Simulation summary

At the r²SCAN+rVV10 level, ordered W$_{0.75}$Mo$_{0.25}$Se$_2$ (P$\bar{6}$m2, No. 187) shows a density of 8.567 g/cm^3, an average distance from each atom to its closest neighbor of 2.530 Å, a unit-cell edge length a of 3.301 Å, a unit cell dimension c of 26.27 Å and an average distance from the Se site to its 3 nearest neighbors of 2.530 Å.
According to GAM, NbRh2 (Cmmm) has a cell volume per atom of 15.3 A^3/atom.
At the HISS level, AlLaSi (P$\bar{6}$m2, No. 187) (remark: without LO-TO splitting) shows a top zone-centre optical mode of 438 cm⁻¹. Experiment gives AlLaSi (body-centered tetragonal, LaPtGe-type, I41md) a highest zone-centre phonon of 422 cm⁻¹ (single crystal, 300 K, polarized Raman spectroscopy).
According to PBEsol, marcasite-type ruthenium diantimonide (Pnnm, No. 58) has a formation energy from the elements of -0.26 eV atom⁻¹. In the lab, it shows a formation enthalpy of -50.39 kJ/mol (powder, high-temperature direct synthesis calorimetry).
At the MACE-MPA-0 (machine-learned potential) level, AuCaSr$_3$ (Pm$\bar{3}$m, No. 221) shows a lowest optical phonon frequency at Γ (imaginary shown as negative) of 42.43 cm⁻¹.
At the PET-OMAD-S (machine-learned potential) level, Pb4ZnTeSe4 (I4/m) shows a lowest optical phonon frequency at Γ (imaginary shown as negative) of -57.52 cm⁻¹.
At the PBEsol level, CHf$_3$N$_3$Ti (Amm2, No. 38) shows a formation energy from the elements of -1.67 eV atom⁻¹.
According to mBJ, Na2SiGeH6 (Pm) has a calculated lowest direct band-gap energy E$_{dir}$ of 3.553 eV.